First-principles data

KAg3Li4S4 (P-43m)
functional: PBEsol
hole conductivity effective mass (directional harmonic mean): 0.481 m₀

BaSrTi2O6 (Amm2), +2.4% biaxial strain in the (001) plane
functional: r2SCAN
softest optical mode frequency at q = 0 (negative if unstable): -209.8 1/cm

LuGaN2 (P4/mmm)
functional: PBEsol
remark: doubtful
near-Fermi-level density of states (DOS, window half-width ≈ 0.2 eV): 0.081 states/eV per atom

ZrCo2 (Fd-3m), (001) plane strained biaxially by +1.5%
functional: PBE
computed band gap: 0.0 eV

ordered Hg0.5Zn0.5Se (P3m1)
functional: HSE06
computed band gap: 0.4 eV

LiGaVS4 (Imma), +3% biaxial strain in the (100) plane, other dimensions held
functional: PBEsol
near-Fermi-level density of states (DOS, window half-width ≈ 0.4 eV): 0.469 states/eV per atom
spin polarization around the Fermi energy: 67.82 %
maximum spin magnetic moment on a single atom: 1.008 Bohr magnetons
mean in-plane stress (negative in compression): 4.061 GPa

TiVO4 (Cmmm)
functional: SevenNet-l3i5 (machine-learned potential)
cell volume per atom: 11 Å3/atom

Ba2IrO4 (I4/mmm)
functional: r2SCAN
remark: without LO-TO splitting
top zone-centre optical mode: 573 1/cm

A7 Sb, at 6 GPa
functional: MACE-MPA-0 (machine-learned potential)
remark: doubtful
cell volume per atom: 27 Å3/atom
experimental value: Sb (R-3m) at ambient pressure: volume 29.99 Å³/atom (78 K, diffraction)

GaSc2BBi4 (P3m1)
functional: PET-OMat-S (machine-learned potential)
cell volume per atom: 32 Å3/atom

NiAs-type MoN
functional: LDA
formation enthalpy: -1.0 eV per atom
experimental value: MoN (phase not stated): formation enthalpy -70 kJ/mol, or -0.363 eV/atom

TaAl (R-3m)
functional: r2SCAN
near-Fermi-level density of states (DOS, window half-width ≈ 0.2 eV): 0.578 states/eV per atom

MAX-phase Ti2CGe, -2.25% [0001] uniaxial strain
functional: LAK
remark: doubtful: it includes the strain energy of another functional's geometry
total energy per atom referenced to zero strain: 11.40 meV/atom

Bi2S3, free-standing 2D crystal
functional: LDA
conduction-band effective mass: 0.14 m₀

ordered InGa0.5Al0.5O3 (Cm)
functional: rSCAN
computed smallest direct gap: 2.613 eV

Cs2IBr (Fm-3m)
functional: PBEsol0
computed band gap: 5.8 eV

cubic perovskite PbSnO3 (Pm-3m), -2% [001] uniaxial strain
functional: CHGNet 0.3.0 (machine-learned potential)
total energy per atom referenced to zero strain: 3.535 meV/atom
uniaxial tensile stress (negative in compression): -4.115 GPa

Fe2NiSn (Ama2)
functional: PBE
computed band gap: 0.0 eV

WVS4 (P-6m2)
functional: PBEsol
magnetic moment per atom: 0.1 Bohr magnetons per atom

HgSbNI2 (Amm2)
functional: rev-vdW-DF2
cell volume per atom: 33 Å3/atom

OsPt2 (Immm)
functional: PET-OMat-S (machine-learned potential)
cell volume per atom: 15 Å3/atom

ordered Sn0.125Si0.875 (P-43m), (001) plane strained biaxially by +0.5%
functional: MS2
total energy per atom referenced to zero strain: 0.540 meV/atom
mean in-plane stress (negative in compression): 0.816 GPa

alpha-LiAlO2 (R-3m), at 12 GPa
functional: PBE
cell volume per atom: 8 Å3/atom
experimental value: LiAlO2 (P41212) at ambient pressure: volume 10.52 Å³/atom (diffraction)

VMoN2 (P6_3/mmc)
functional: PET-OMat-S (machine-learned potential)
cell volume per atom: 9 Å3/atom

Mg4CuS5 (I4/mmm)
functional: PBEsol
near-Fermi-level density of states (DOS, window half-width ≈ 0.2 eV): 0.312 states/eV per atom

CoNiCu2 (R-3m)
functional: MACE-MPA-0 (machine-learned potential)
modulus of rigidity (Hill average): 74.48 GPa
Young's modulus (Voigt–Reuss–Hill average): 194.2 GPa
elastic constant C11: 304.8 GPa
elastic constant C12: 128.5 GPa
elastic constant C13: 80.53 GPa
elastic constant C33: 299.1 GPa

NbO2 (I41/amd)
functional: revTPSS
remark: doubtful: it includes the strain energy of another functional's geometry
total energy with respect to the C2/m structure: -5.40 meV/atom

Mg3Mn3In2 (C2)
functional: PBE
maximum spin magnetic moment on a single atom: 3.300 Bohr magnetons

Li2HfF6 (P-31m)
functional: PBE
remark: doubtful
conduction-band effective mass: 3.86 m₀

ordered CuIn0.5Al0.5O2 (P-3m1), (10-10) plane strained biaxially by -1%
functional: PBEsol
softest optical mode frequency at q = 0 (negative if unstable): 45.77 1/cm

InGaO3 (R-3), +2.25% shear strain between [1-100] and [11-20]
functional: LDA
computed smallest direct gap: 1.459 eV
experimental value: unstrained InGaO3 (β-Ga2O3 type, C2/m): band gap 3.3 eV (approximate)

In6AlP5As2 (R3m), (0001) plane strained biaxially by -1.5%
functional: GFN1-xTB (tight binding)
cell volume per atom: 25 Å3/atom